{"formula": "ordered GeS0.2Se0.2Te0.6", "sg": "Cm", "xc": "DFT (PBEsol)", "volume per atom [Å³/atom]": 24.0}
{"formula": "CsHS", "sg": "R3m", "xc": "DFT (PBEsol)", "volume per atom [Å³/atom]": 29.5}
{"formula": "ordered CaMnSn0.75Ge0.25", "sg": "I4mm", "xc": "HSEsol", "remark": "not the ground state; doubtful", "volume per atom [Å³/atom]": 24.7}
{"formula": "AlBrI2", "sg": "Cm", "xc": "PET-OMAD-S+D3(BJ) (machine-learned potential)", "volume per atom [Å³/atom]": 33.8}
{"formula": "ordered SrSb2.5As0.5", "sg": "Cm", "xc": "r2SCAN+D3(BJ)", "volume per atom [Å³/atom]": 32.0}
{"formula": "2H delafossite AgAlO2", "case": "uniaxially strained by +2% along [0001]", "xc": "PBEsol+D3(BJ)", "volume per atom [Å³/atom]": 10.9, "observed": "unstrained AgAlO2 (P63/mmc): volume = 11.09 Å³/atom (diffraction)"}
{"formula": "Be2Zn3SSe4", "sg": "R3m", "case": "under 4 GPa pressure", "xc": "DFT (r2SCAN)", "volume per atom [Å³/atom]": 18.9}
{"formula": "NaZrRhSn", "sg": "F-43m", "xc": "SG4", "volume per atom [Å³/atom]": 17.7}
{"formula": "CsK2InCl6", "sg": "R3", "xc": "DFT (PBEsol)", "volume per atom [Å³/atom]": 33.8}
{"formula": "Nb5Mo3", "sg": "P4/mmm", "case": "at 4.5 GPa", "xc": "mBEEF", "volume per atom [Å³/atom]": 16.3}
{"formula": "Pb2CdI6", "sg": "P-31m", "case": "under 1.5 GPa pressure", "xc": "DFT (LDA)", "volume per atom [Å³/atom]": 34.7}
{"formula": "PdSnSe2", "sg": "R-3m", "xc": "DFT (PBEsol)", "volume per atom [Å³/atom]": 20.8}
{"formula": "In2Al2P3Bi", "sg": "Amm2", "xc": "DFT (LDA)", "volume per atom [Å³/atom]": 24.8}
{"formula": "PbB2O3F2", "sg": "P31m", "xc": "r2SCAN+rVV10", "volume per atom [Å³/atom]": 10.2}
{"formula": "chalcopyrite-type CuPN2", "xc": "DFT (r2SCAN)", "volume per atom [Å³/atom]": 9.5}
{"formula": "Hf4SiC2P", "sg": "P-6m2", "xc": "DFT (PBEsol)", "volume per atom [Å³/atom]": 15.0}
{"formula": "LaGaOSeS", "sg": "P21/m", "xc": "r2SCAN+D3(BJ)-ATM", "volume per atom [Å³/atom]": 19.3}
{"formula": "SrAgZnGa", "sg": "R3m", "xc": "PET-OMat-S (machine-learned potential)", "volume per atom [Å³/atom]": 24.5}
{"formula": "ordered PbS0.25Se0.75", "sg": "R3m", "xc": "MACE-MPA-0 (machine-learned potential)", "volume per atom [Å³/atom]": 38.5}
{"formula": "RhPtZnSn", "sg": "Pmmm", "xc": "hybrid DFT (HSE06)", "volume per atom [Å³/atom]": 15.5}
{"formula": "Sr5EuMg2Ag4", "sg": "I4/mmm", "xc": "SevenNet-l3i5 (machine-learned potential)", "volume per atom [Å³/atom]": 32.9}
{"formula": "SiGe", "sg": "R3m", "xc": "DFT (PBEsol)", "volume per atom [Å³/atom]": 21.2}
{"formula": "TlPS3", "sg": "Immm", "xc": "PET-OMAD-S (machine-learned potential)", "volume per atom [Å³/atom]": 23.7, "observed": "volume = 24.65 Å³/atom (diffraction)"}
{"formula": "MgNiTh2N4", "sg": "Pmm2", "xc": "MACE-MPA-0 (machine-learned potential)", "remark": "doubtful: it relaxed to a cell whose proportions differ from the given one's by over 8%", "volume per atom [Å³/atom]": 15.4}